r2SCAN+D4 predicts that monoclinic As2O3 (arsenic trioxide) (space group C2) has a V/N of 16.8 A^3/atom. Experimentally, As2O3 (P21/c) has a volume of 15.74 Å³/atom (diffraction).
HSE06 gives monoclinic BaF9LiMgPb2 (space group Cm) a V/N of 13.9 A^3/atom.
r2SCAN predicts that Ta4ReSi3 (space group I4/mcm) has a V/N of 15.2 A^3/atom.
r2SCAN gives tetragonal BaP4Rh2 (space group I4/mmm) a V/N of 18.9 A^3/atom.
r2SCAN+U+rVV10 predicts that Mn(OH)3·H2O (space group P21) has a V/N of 7.3 A^3/atom.
HSE06 predicts that rhombohedral Cs3Cu3P2 (space group R-3m) has a V/N of 29.5 A^3/atom.
r2SCAN gives rhombohedral Cd4NaSb3 (space group R-3m) a V/N of 29.1 A^3/atom.
r2SCAN predicts that tetragonal Ba2F2Fe2OS2 (space group I4/mmm) has a V/N of 18.0 A^3/atom. Experiment gives it a volume of 18.03 Å³/atom (diffraction).
r2SCAN+rVV10 predicts that tetragonal FO3ScSr2 (space group P4/nmm) has a V/N of 14.9 A^3/atom.
r2SCAN+rVV10 gives tetragonal O4Sn2Ti (space group P4_2/mbc) a V/N of 15.2 A^3/atom.
r2SCAN gives hexagonal CrH3K (space group P6_3/mmc) a V/N of 15.2 A^3/atom.
r2SCAN predicts that tetragonal KP2Zn2 (space group I4/mmm) has a V/N of 21.4 A^3/atom.
r2SCAN+rVV10 predicts that trigonal AlBrS2Zn (space group P3m1) has a V/N of 22.2 A^3/atom.
r2SCAN predicts that RaWO4 (space group P4/nbm) (no spin) has a V/N of 18.0 A^3/atom.
r2SCAN gives monoclinic Cs2O5SiTi (space group C2/m) a V/N of 20.3 A^3/atom.
r2SCAN gives LaRuSn (space group Pnma) a V/N of 24.0 A^3/atom.
r2SCAN gives tetragonal LiN3Sr2Ti (space group P4/nmm) a V/N of 14.6 A^3/atom.
r2SCAN+U predicts that monoclinic NaNiO6Tc2 (space group C2/m) has a V/N of 12.9 A^3/atom.
HSE06 predicts that TlF3 (space group Fm-3m) has a V/N of 10.5 A^3/atom. When TlF3 (Pnma) is measured, the volume is 12.40 Å³/atom (diffraction).
r2SCANh predicts that monoclinic AgPS3 (space group C2/m) has a V/N of 22.3 A^3/atom. Experiment gives it a volume of 21.13 Å³/atom (diffraction).
r2SCAN+U gives tetragonal F4GaMo (space group I4_1md) a V/N of 16.2 A^3/atom.
r2SCAN gives tetragonal Al5IrOs2Re2 (space group P4mm) a V/N of 13.8 A^3/atom.
r2SCAN gives orthorhombic Hf2HgNi2 (space group Cmmm) a V/N of 16.9 A^3/atom.
r2SCAN gives YMn2O4 (space group P21/m) a V/N of 11.9 A^3/atom.
r2SCAN gives monoclinic Au2LiO4Rh (space group P2/m) a V/N of 11.9 A^3/atom.
HSE06 predicts that NaLi3(SO4)2 (space group P-3) has a V/N of 10.7 A^3/atom.
r2SCAN gives trigonal Er2Rh3Zn (space group P-3m1) a V/N of 17.1 A^3/atom.
r2SCAN gives cubic Ca4Ir (space group Fd-3m) a V/N of 41.6 A^3/atom.
r2SCAN+D3 gives tetragonal ZrNI (zirconium nitride iodide) (space group P4/nmm) a V/N of 22.0 A^3/atom.
r2SCAN gives tetragonal Mg(N3)2 (magnesium azide) (space group P-4n2) a V/N of 18.1 A^3/atom.
r2SCAN gives FeNiSi (space group Pnma) a V/N of 11.4 A^3/atom.
r2SCAN+rVV10 gives orthorhombic Co3CrH4O8 (space group P2_12_12_1) a V/N of 6.9 A^3/atom.